ordered CuS0.5Te0.5 (R3m, no. 160), at 4.5 GPa by MS1 -> density of states within about 0.4 eV of the Fermi level 0.650 states/eV per atom
W-Ag compound WAg12 (Im-3, no. 204) by TM -> volume 17 Å³/atom
Ni-Cd compound Ni3Cd (I4/mmm, no. 139), FM ordering by BEEF-vdW -> net moment 0.2 μB/atom
Pt6CuSb (P4/mmm), P4/mmm order with 67% unlike pairs by PBEsol -> volume 15 Å³/atom
indium tin iodide In2SnI4 (C2/m, no. 12) by DD-RSH-CAM -> theoretical band gap 2.1 eV
SRO (I4/mcm, no. 140) by PBEsol -> density of states within about 0.2 eV of the Fermi level 0.548 states/eV per atom, spin polarisation near the Fermi level -19.62 %, largest spin moment on one atom 1.094 μB; vs measured: SrRuO3 (Pnma): ordered moment = 1.4 μB (for Ru, neutron powder diffraction)
lanthanum copper selenide LaCuSe2 (P6_3/mmc, no. 194) by PBEsol -> volume 33 Å³/atom; vs measured: LaCuSe2 (P21/c): volume = 23.06 Å³/atom (diffraction)
vacancy-ordered double perovskite rubidium hexachlorostannate (Fm-3m, no. 225) by WC (remark: doubtful) -> hole mass (harmonic mean over directions) 1.345 m_e
L11 PtCu (R-3m), -0.8% biaxial strain in the (10-10) plane by LDA -> volume 13 Å³/atom
La-Ni-Ga compound La2NiGa10 (I4/mmm, no. 139), +3% equibiaxial strain in (100) by PET-OMAD-S (machine-learned potential) -> energy relative to the unstrained cell 5.073 meV/atom, mean in-plane stress, positive in tension 1.709 GPa
GaAlAs2 (C2/m) by r²SCAN -> mean distance from the As site to its 4 nearest neighbours 2.470 Å
ordered La3In0.5Ga0.5 (P-6m2, no. 187), at 2 GPa by r²SCAN -> lattice constant a 7.146 Å, lattice constant c 5.429 Å, density 7.041 g/cm³, mean distance to the nearest neighbour 3.272 Å, shortest distance from Ga to its first shell of neighbours 3.291 Å, longest distance from Ga to its first shell of neighbours 3.576 Å
barium cobalt zinc selenide Ba2CoZnSe6 (Fm-3m, no. 225) by r²SCAN -> spin polarisation near the Fermi level -34.37 %, largest spin moment on one atom 1.067 μB
Re2Y2CSi2 (C2/m, no. 12), at 3 GPa by vdW-DF3-opt2 -> density of states within about 0.2 eV of the Fermi level 0.543 states/eV per atom
Ta5VRhNi (P1), P1 order with 58% unlike pairs by HSE06 (remark: doubtful: it includes the strain energy of another functional's geometry) -> energy of formation -0.2 eV/atom
lead zirconium tin oxide Pb2ZrSnO6 (P4mm, no. 99) by PBEsol -> hole mass (harmonic mean over directions) 0.995 m_e
titanium cobalt arsenide TiCo2As2 (P-3m1, no. 164), +1.5% [1-100] uniaxial strain by MACE-MPA-0 (machine-learned potential) -> volume 15 Å³/atom
Mo3Au (Pm-3n) by HSE03 -> Poisson's ratio (Hill average) 0.397, longitudinal speed of sound in a polycrystal 5.197 km/s, transverse speed of sound in a polycrystal 2.147 km/s, elastic Debye temperature 289.2 K
Mo-Ru compound MoRu8 (I4/mmm, no. 139) by BEEF-vdW -> energy of formation 0.1 eV/atom
Ge3Sn4C3 (R3m, no. 160), at 2.5 GPa by PBEsol -> density of states within about 0.2 eV of the Fermi level 0.293 states/eV per atom
Sc-Rh-In compound ScRh4In3 (R-3m, no. 166) by r2SCAN-L (remark: doubtful: the average over energy may be far from the value at the Fermi level itself, and can even change the other way) -> density of states within about 0.2 eV of the Fermi level 0.518 states/eV per atom
Pt4Ce3Ge2Si2 (Immm, no. 71), at 6 GPa by HSE06 -> theoretical band gap 0.0 eV
V-Co compound VCo3 (P6_3/mmc, no. 194), -1% equibiaxial strain in (10-10) by r2SCAN+rVV10 -> theoretical band gap 0.0 eV
Ta-Fe-Pt compound TaFePt2 (I4/mmm, no. 139), parallel spins by WC -> density of states within about 0.4 eV of the Fermi level 0.595 states/eV per atom, spin polarisation near the Fermi level -48.90 %, largest spin moment on one atom 2.447 μB
Al3NiPt (P3m1) by HSE06 -> density of states within about 0.2 eV of the Fermi level 0.173 states/eV per atom, shear modulus (Hill average) 85.34 GPa, Young's modulus (Hill average) 215.7 GPa, elastic constant C11 250.6 GPa, elastic constant C12 104.6 GPa, elastic constant C13 84.16 GPa
HfNb2MoC4 (C2/m), +0.75% uniaxial strain along [001] by MS-PBEl -> volume 11 Å³/atom
TaAuLi2Se2S2 (Fmm2, no. 42) by HSE06 -> energy of formation -0.9 eV/atom
TeSe (P1, no. 1), -1% [100] uniaxial strain by HSE06+D3 -> lattice constant a 4.391 Å, lattice constant b 4.523 Å, lattice constant c 10.72 Å, density 5.471 g/cm³, mean distance to the nearest neighbour 2.510 Å, shortest distance from Se to its first shell of neighbours 2.376 Å
ZnSnAs2 (Fdd2) by HSE06 -> theoretical band gap 0.7 eV; vs measured: ZnSnAs2 (sphalerite): band gap = 0.7 eV (298 K, approximate, high-temperature form)
ordered CoAl0.75Ga0.25 (P4/mmm, no. 123), at 10 GPa by PBEsol -> density of states within about 0.2 eV of the Fermi level 0.466 states/eV per atom
Fe-Mn-Pd compound FeMn3Pd3 (P1, no. 1) by PBEsol -> volume 13 Å³/atom
ordered Zr0.5Ti2.5C2 (P3m1, no. 156) by LDA -> volume 12 Å³/atom